DFT results

r2SCAN+D4 run on AgNCO (No. 63) finished: calculated band gap = 2.3 eV; vs expt.: optical gap 4.0 eV (optical)
GGA-PBEsol run on K3Ta2NbO9 (No. 65) finished: calculated band gap = 1.9 eV
HSE run on AgCa2Br5 (No. 15) finished: calculated band gap = 3.4 eV
DSH run on tetragonal copper nitroprusside (FeCuC5N6O), (001) in-plane biaxial strain of +2.4% finished: calculated band gap = 6.5 eV
r²SCAN run on Hf4RhIn (No. 123), (001) in-plane biaxial strain of -2.4% finished: calculated band gap = 0.0 eV
SOGGA run on Sc3WRu4 (No. 123) finished: calculated band gap = 0.0 eV
HISS run on In2GaAsPSb (No. 8) finished: calculated band gap = 0.9 eV
HSE run on Zr4FeNi (P4/mmm) finished: calculated band gap = 0.0 eV